Calculated properties

| Formula | Symmetry | System | Method | V/N [Å^3/atom] | experimental value |
|---|---|---|---|---|---|
| Ga₂BaAs₂ | P2₁/c, no. 14 | - | GGA-PBEsol | 25.3 | volume 25.62 Å³/atom (200 K, diffraction) |
| Ge4SSe3 | Cc | - | rev-vdW-DF2 | 22.8 | - |
| Cs2AuPBr6 | P4/mmm | - | r2SCAN meta-GGA | 31.9 | - |
| alpha-quartz silica | - | (0001) biaxial strain, ε = -1.5% | GGA-PBEsol | 12.5 | unstrained SiO2 (P3121): volume 12.62 Å³/atom (diffraction) |